1. ordered SnS1.25Se0.75 (P3m1), two-dimensional (2D) nanosheet, 2 layers: HSE06@PBE (remark: doubtful) ionization energy 6.5 eV
2. HfO2 (P-3m1), two-dimensional (2D) nanosheet, 2 layers: HSE06@PBE ionization energy 9.1 eV
3. corundum-type In2O3, (0001) slab, 7.4 Å film: PBE ionization energy 6.6 eV [experiment: In2O3 (Ia-3): ionisation energy 8.15 eV]
4. Sc2S2Se (I-4m2), (100) slab, 5.7 Å film: LDA ionization energy 5.6 eV
5. stishovite (SiO2) (P42/mnm), (100) surface, 16.9 Å film: LDA ionization energy 8.8 eV [experiment: SiO2 (amorphous): ionisation energy 9.4 eV]
6. V2O5, (010) film, about 12 Å thick: PBE ionization energy 6.5 eV
7. Al5GaN6 (P31m), (10-10) slab, 4.7 Å film: HSE06@PBE ionization energy 6.3 eV
8. rock-salt PbSe (Fm-3m), (001) slab, 15.4 Å film: PBEsol ionization energy 4.4 eV
9. alpha-quartz GeO2, (0001) slab, 9.4 Å film: HSE06@PBE ionization energy 9.5 eV
10. ordered GeS0.2Se0.4Te0.4 (Cm), (010) slab, 6.0 Å film: HSEsol (remark: doubtful: the cell's symmetry or starting geometry may have kept it from a lower structure) ionization energy 5.1 eV
11. zinc-blende GaP (F-43m), (110) slab, 9.6 Å film: PW91 ionization energy 5.4 eV [experiment: ionisation energy 6.01 eV ((110) face)]
12. MnCl3 (P3212), two-dimensional (2D) nanosheet, 2 layers: rVV10 (remark: not the ground state) ionization energy 6.6 eV